Simulation summary

HSE06 gives trigonal Ba3CaFe2O9 [P-3m1] an energy of formation of -2.1 eV per atom.
LDA gives NiCuAs [P4/nmm] (remark: doubtful: it includes the strain energy of another functional's geometry) an energy of formation of -0.2 eV per atom.
r2SCAN gives Rh2PdSb [I4/mmm] an energy of formation of -0.3 eV per atom.
SevenNet-0 (machine-learned potential) gives La6N2O2Se3S [Cm] an energy of formation of -2.4 eV per atom.
PBEsol gives antifluorite rubidium(I) oxide an energy of formation of -1.0 eV per atom. Measurements on it find a formation enthalpy of -339 kJ/mol, or -1.171 eV/atom (298 K, Kubaschewski thermochemical tables).
rSCAN gives rhombohedral ClF2K [R-3m] (remark: doubtful: it includes the strain energy of another functional's geometry) an energy of formation of -1.8 eV per atom.
optB86b-vdW gives Sr2Rh2GeSi [P4mm] (remark: doubtful: it relaxed to a cell whose proportions differ from the given one's by over 8%) an energy of formation of -0.7 eV per atom.
r²SCAN+SOC predicts that cubic CuPdScSn [F-43m] has an energy of formation of -0.6 eV per atom.
rSCAN predicts that orthorhombic Al3RhRu3Ta [Amm2] (remark: doubtful: it includes the strain energy of another functional's geometry) has an energy of formation of -0.8 eV per atom.
r2SCAN gives HfTaGa [Ima2] an energy of formation of -0.4 eV per atom.
PET-MAD-S 1.6 (machine-learned potential) gives La2PtAu [Amm2] an energy of formation of -1.1 eV per atom.
HSE06 gives rhombohedral ordered Hg0.25Zn0.75Te [R3m] an energy of formation of -0.5 eV per atom.